We ran DFT (PBEsol) on Al2PAs [P3m1] and found that its V/N is 21.7 A^3/atom. When TiSO$_{5}$ [No. 62] ((100) biaxial strain, ε = -1.6%) is calculated with DFT (PBE), the V/N is 13.8 A^3/atom. Experimentally, unstrained TiSO5 (Pnma) has a volume of 12.95 Å³/atom (298 K, diffraction). We ran GFN1-xTB (tight binding) on TaMo$_{3}$S$_{8}$ [No. 187] (remark: doubtful: it relaxed to a cell whose proportions differ from the given one's by over 8%) and found that its V/N is 17.6 A^3/atom. When Y$_{2}$SSe$_{2}$ [No. 187] is calculated with SCAN, the V/N is 29.6 A^3/atom. When Y$_{4}$PTe$_{3}$ [No. 221] is calculated with DFT (PBE), the V/N is 27.7 A^3/atom. When InS [P63/mmc] is calculated with PET-OMat-S+D3(BJ) (machine-learned potential), the V/N is 26.3 A^3/atom. Experiment gives InS (Pnnm) a volume of 23.29 Å³/atom (diffraction). We ran PET-OMat-S (machine-learned potential) on AgAu$_{2}$Sb [No. 166] (under 4.5 GPa) and found that its V/N is 19.3 A^3/atom. When 2H-WSSe [No. 186] is calculated with r2SCAN+D3(BJ)-ATM, the V/N is 19.4 A^3/atom.